| Compound | Space group | Case | observed | Method | Remark | Result |
|---|---|---|---|---|---|---|
| B$_{4}$CN$_{2}$ | Imma | - | - | linear response in r2SCAN | - | electron-phonon coupling constant λ 0.30 |
| NpWO6 | P4/nmm | - | - | r2SCAN+U | - | ρ 4.49 g/cm³; energy relative to the most stable decomposition products 53 meV atom⁻¹ |
| InSbTe$_{4}$ | C2/m | - | - | r2SCAN+rVV10 | - | calculated bandgap 0.00 eV |
| HfSnSe$_{4}$ | P2/m | - | - | HSE06+D3 | - | mean atomic volume 24.4 Å³/atom |
| rock-salt ScS | Fm-3m | - | superconducting temperature = 4.8 K (by specific heat, on a polycrystal) | anisotropic Eliashberg theory in PBEsol | - | superconducting critical temperature T$_{c}$ (anisotropic Migdal–Eliashberg) 6.7 K |
| Ba$_{3}$Ta$_{2}$Si$_{2}$N$_{8}$ | Pca2$_{1}$ | - | - | DFT-r2SCAN | - | B$_{0}$ 82 GPa |
| Ra$_{2}$HfO$_{4}$ | I4/mmm | - | - | DFT-HSE06 | - | calculated E$_{g}$^dir 4.98 eV; ρ 9.38 g/cm³; energy relative to the most stable decomposition products -15 meV atom⁻¹ |
| vanadium difluoride (VF$_{2}$) | Pmn2$_{1}$ | temperature: 300 | - | Boltzmann equation in r2SCAN+U | without scattering by spins | orientation-averaged phonon thermal conductivity at T = 300 K from r²SCAN+U Boltzmann transport calculations 7.95 W m⁻¹ K⁻¹ |